DFT results

Mo5Ru3Ni2 (#8)
functional: r²SCAN
a-axis lattice constant: 9.992 Å
cell length b: 2.703 Å
cell length c: 10.38 Å
calculated density: 10.69 g/cc
mean nearest-neighbor separation: 2.589 Å
conventional unit-cell parameter β: 93.50 deg

Sc2O3 (scandium(III) oxide) (#12)
functional: r²SCAN
a-axis lattice constant: 11.86 Å
cell length b: 3.161 Å
cell length c: 6.777 Å
calculated density: 3.775 g/cc
mean nearest-neighbor separation: 2.039 Å
conventional unit-cell parameter β: 107.2 deg
measured: Sc2O3 (cubic, Ia-3): density = 3860 kg/m³

CaSnC2O6 (#148)
functional: HSE06
a-axis lattice constant: 5.110 Å
cell length c: 17.71 Å
calculated density: 3.468 g/cc
mean nearest-neighbor separation: 1.518 Å
distance from oxygen to the closest atom in its first coordination shell: 1.286 Å
d_max from O to its first coordination shell: 1.286 Å

NiAs-type IrSn (#194)
functional: r²SCAN
a-axis lattice constant: 3.994 Å
cell length c: 5.642 Å
calculated density: 13.25 g/cc
mean nearest-neighbor separation: 2.703 Å
minimum distance from Ir to any other atom: 2.703 Å
measured: a = 3.99, c = 5.57 Å (NiAs type (B8))

TiSb3P (#6)
functional: r²SCAN
a-axis lattice constant: 6.156 Å
cell length b: 3.268 Å
cell length c: 6.511 Å
calculated density: 6.124 g/cc
mean nearest-neighbor separation: 2.655 Å
conventional unit-cell parameter β: 113.2 deg

ScZnGaO4 (R3m), -1.2% biaxial strain in the (0001) plane
functional: r²SCAN
a-axis lattice constant: 3.242 Å
cell length c: 25.84 Å
calculated density: 5.169 g/cc
mean nearest-neighbor separation: 1.963 Å
distance from scandium to the closest atom in its first coordination shell: 2.128 Å
d_max from Sc to its first coordination shell: 2.139 Å

tetragonal InTe (I4/mcm), +0.8% uniaxial strain along [001]
functional: r²SCAN
a-axis lattice constant: 8.579 Å
cell length c: 7.269 Å
calculated density: 6.019 g/cc
mean nearest-neighbor separation: 3.034 Å
distance from tellurium to the closest atom in its first coordination shell: 2.834 Å
d_max from Te to its first coordination shell: 2.834 Å
measured: unstrained InTe (B37, I4/mcm): a = 8.444, c = 7.136 Å; unstrained InTe (tetragonal, I4/mcm): density = 6.29 g/cm³

Sn4Ta4TeSe3 (#107), ε_biax = +2% in the (001) plane
functional: r2SCAN+D3(BJ)
a-axis lattice constant: 5.452 Å
cell length c: 19.20 Å
calculated density: 9.094 g/cc
mean nearest-neighbor separation: 2.760 Å
distance from tantalum to the closest atom in its first coordination shell: 2.661 Å
d_max from Ta to its first coordination shell: 3.271 Å

Ca2Sr2SiGe (#115)
functional: HSE06
a-axis lattice constant: 5.252 Å
cell length c: 7.421 Å
calculated density: 2.888 g/cc
mean nearest-neighbor separation: 3.212 Å
distance from calcium to the closest atom in its first coordination shell: 3.210 Å
d_max from Ca to its first coordination shell: 3.221 Å

PdAgCuO4 (#74), ε_biax = +0.5% in the (001) plane
functional: r²SCAN
a-axis lattice constant: 5.636 Å
cell length b: 6.208 Å
cell length c: 9.504 Å
calculated density: 6.828 g/cc
mean nearest-neighbor separation: 1.994 Å
distance from copper to the closest atom in its first coordination shell: 1.914 Å

C2H8FN4O4P (Cc)
functional: HSE06+D3
a-axis lattice constant: 6.563 Å
cell length b: 6.954 Å
cell length c: 16.28 Å
calculated density: 1.821 g/cc
mean nearest-neighbor separation: 1.151 Å
conventional unit-cell parameter β: 97.22 deg
measured: a = 6.657, b = 6.995, c = 16.288 Å (single crystal, 119.8 K, single-crystal X-ray diffraction, on the paper's own axes)

Ti2TaV3C4 (#164), at 4 GPa
functional: r²SCAN
a-axis lattice constant: 3.024 Å
cell length c: 14.39 Å
calculated density: 6.955 g/cc
mean nearest-neighbor separation: 2.055 Å
distance from tantalum to the closest atom in its first coordination shell: 2.217 Å
d_max from Ta to its first coordination shell: 2.217 Å

Ni2CuIn5 (#44), at 12 GPa
functional: r²SCAN
remark: doubtful: the k-mesh, or the interpolation on it, may be too coarse
a-axis lattice constant: 2.986 Å
cell length b: 4.164 Å

ZrCoNi6 (#123)
functional: r²SCAN
a-axis lattice constant: 5.123 Å
cell length c: 3.592 Å
calculated density: 8.848 g/cc
mean nearest-neighbor separation: 2.486 Å

Pt2CuAl (#10), -2% uniaxial strain parallel to [001]
functional: r²SCAN
a-axis lattice constant: 4.342 Å
cell length b: 2.937 Å
cell length c: 4.730 Å
calculated density: 14.07 g/cc
mean nearest-neighbor separation: 2.610 Å
distance from platinum to the closest atom in its first coordination shell: 2.610 Å

MnPt2Co3 (#12)
functional: PBEsol
a-axis lattice constant: 8.233 Å
cell length b: 3.665 Å
cell length c: 5.194 Å
calculated density: 13.90 g/cc
mean nearest-neighbor separation: 2.564 Å
conventional unit-cell parameter β: 108.6 deg

InGa3Al4N8 (P3m1)
functional: HSE06
a-axis lattice constant: 3.181 Å
cell length c: 20.72 Å
calculated density: 4.973 g/cc
mean nearest-neighbor separation: 1.915 Å
distance from aluminum to the closest atom in its first coordination shell: 1.867 Å
d_max from Al to its first coordination shell: 1.923 Å

MgNiSn2O6 (#146), ISPIN = 1
functional: r²SCAN
a-axis lattice constant: 5.252 Å
cell length c: 14.03 Å
calculated density: 6.189 g/cc
mean nearest-neighbor separation: 2.040 Å

LiHg2TlS4 (#121)
functional: PBEsol
a-axis lattice constant: 5.806 Å
cell length c: 11.57 Å
calculated density: 6.305 g/cc
mean nearest-neighbor separation: 2.466 Å

Cu2ZnGeS2Te2 (#5)
functional: r²SCAN
a-axis lattice constant: 12.55 Å
cell length b: 5.650 Å
cell length c: 5.643 Å
calculated density: 5.387 g/cc
mean nearest-neighbor separation: 2.368 Å
conventional unit-cell parameter β: 115.8 deg

S (sulphur) (#152)
functional: PBEsol
remark: doubtful
a-axis lattice constant: 4.436 Å

orthorhombic lanthanum cuprate, ε_biax = +2% in the (001) plane
functional: r²SCAN
a-axis lattice constant: 5.417 Å
cell length b: 13.38 Å
cell length c: 5.340 Å
calculated density: 6.953 g/cc
mean nearest-neighbor separation: 2.162 Å
distance from oxygen to the closest atom in its first coordination shell: 1.906 Å
measured: La2CuO4 (Cmce): a = 5.356 Å (X-ray powder diffraction, on the paper's own axes); unstrained La2CuO4 (Cmce): density = 7.03 g/cm³ (single crystal, annealed in N2)

Hf3SSe3Te2 (#156)
functional: r2SCAN+D3(BJ)
a-axis lattice constant: 3.788 Å
cell length c: 19.12 Å
calculated density: 7.405 g/cc
mean nearest-neighbor separation: 2.681 Å

zinc-blende SiSn, ε_biax = -0.75% in the (111) plane
functional: r²SCAN
a-axis lattice constant: 5.991 Å
calculated density: 4.534 g/cc
mean nearest-neighbor separation: 2.592 Å
distance from silicon to the closest atom in its first coordination shell: 2.592 Å
d_max from Si to its first coordination shell: 2.602 Å
out-of-plane strain ε_⊥ for the (111) orientation: 0.325 %

ScO2 (scandium dioxide) (#12), ε_biax = -1.2% in the (001) plane
functional: HSE06
a-axis lattice constant: 6.474 Å
cell length b: 3.323 Å
cell length c: 5.809 Å
calculated density: 4.111 g/cc
mean nearest-neighbor separation: 1.866 Å
distance from oxygen to the closest atom in its first coordination shell: 1.420 Å

W3MoCu2Co10 (#123), at 5 GPa
functional: r²SCAN
a-axis lattice constant: 5.148 Å
cell length c: 6.893 Å
calculated density: 12.40 g/cc
mean nearest-neighbor separation: 2.502 Å
distance from cobalt to the closest atom in its first coordination shell: 2.498 Å
d_max from Co to its first coordination shell: 2.577 Å

Sr3Cu2Fe2O5Se2 (I4/mmm)
functional: PBEsol
a-axis lattice constant: 3.887 Å
cell length c: 26.69 Å
calculated density: 6.092 g/cc
mean nearest-neighbor separation: 2.221 Å

BaSrGa6AlIn (#44), ε_biax = +2% in the (010) plane
functional: r²SCAN
a-axis lattice constant: 6.588 Å
cell length b: 6.365 Å
cell length c: 22.38 Å
calculated density: 5.556 g/cc
mean nearest-neighbor separation: 2.822 Å
distance from indium to the closest atom in its first coordination shell: 2.720 Å

Fe2Ni9Ge (P4/mmm)
functional: r²SCAN
a-axis lattice constant: 3.523 Å
cell length c: 10.57 Å
calculated density: 9.022 g/cc
mean nearest-neighbor separation: 2.478 Å

C18H24N2O4 (P-1), at 2 GPa
functional: HSE06+D3
a-axis lattice constant: 4.841 Å
cell length b: 6.673 Å
cell length c: 11.65 Å
calculated density: 1.491 g/cc
mean nearest-neighbor separation: 1.125 Å
distance from oxygen to the closest atom in its first coordination shell: 1.015 Å
measured: C18H24N2O4 (P-1): a = 5.226, b = 6.893, c = 12.162 Å (single crystal, 93 K, single-crystal X-ray diffraction, on the paper's own axes)

FePdNi4 (#12)
functional: PBEsol
a-axis lattice constant: 7.965 Å
cell length b: 3.534 Å
cell length c: 5.079 Å
calculated density: 9.738 g/cc
mean nearest-neighbor separation: 2.470 Å
conventional unit-cell parameter β: 108.7 deg

SnGe3S4 (#47)
functional: PBEsol
a-axis lattice constant: 3.842 Å
cell length b: 5.456 Å
cell length c: 7.719 Å
calculated density: 4.770 g/cc
mean nearest-neighbor separation: 2.685 Å